With PBE0@PBE, we obtain for a two-dimensional crystal of Bi₂Sb₂SeSTe₄ (space group Cm) (thickness of 3 layers) a computed band gap of 0.75 eV. Measurements on bulk GaP0.5As0.5 (alloy, F-43m) find a band gap of 2.0 eV (300 K). With PBE+D3, we obtain for CuPt-ordered GaP₀.₅As₀.₅(112̄0) surface (space group R3m) (8.0 Å thick) a computed band gap of 1.20 eV. Calculations on Pb₃CdTe₄(100) surface (space group C2/m) (14.6 Å thick) with HSE06@PBE yield a computed band gap of 1.15 eV. With DFT (LDA), we obtain for RuPd₂NiGe₂ (space group P4/nmm) a computed band gap of 0.00 eV.